First-principles data

MACE-MPA-0 (machine-learned potential) predicts that zinc-blende GaAs (space group F-43m) has a bulk elastic modulus of 65 GPa. As measured, GaAs (F-43m) has a bulk modulus of 74.8 GPa. MACE-MPA-0 (machine-learned potential) gives Al9 Ta2 W1 (space group No. 69) a bulk elastic modulus of 161 GPa.